Q: What does HSE06 give for a (0 1 0)-oriented monoclinic copper tin bismuth telluride CuSnBiTe3 surface (space group P21/m) (8.5 Å slab)?
A: The calculated Eg is 1.5 eV.

Q: What does HSE06 give for the (100) surface of CaPdAuGa2 (space group P4/nmm) (8.4 Å film)?
A: The calculated Eg is 0.0 eV.

Q: What does HSE06 give for the (100) surface of Tl2ZnSnSe4 (space group I-42m) (8.0 Å film)?
A: The calculated Eg is 1.6 eV.

Q: What does HSE06 give for the (001) surface of CsAu2F7 (space group C2/c) (6.3 Å film)?
A: The calculated Eg is 4.3 eV.

Experiment gives bulk TaPdTe5 (layered orthorhombic, Cmcm) a band gap of 0 eV (metallic, no gap).
Task: estimate the HSE06+D3(BJ) result for a free-standing 2D crystal of orthorhombic tantalum palladium telluride TaPdTe5 (space group Cmcm) (1-layer slab).
Answer: calculated Eg 0.0 eV

Q: What does HSE06 give for tetragonal LaPtGa3 intermetallic (space group I4mm)?
A: The calculated Eg is 0.0 eV.

Q: What does HSE06 give for tetragonal thallium indium bromide Tl4InBr5 (space group I4/m)?
A: The calculated Eg is 2.6 eV.

Q: What does r²SCAN+D3(BJ)-ATM give for tetragonal indium aluminum phosphide InAl4P5 (space group I-4)?
A: The calculated Eg is 2.0 eV.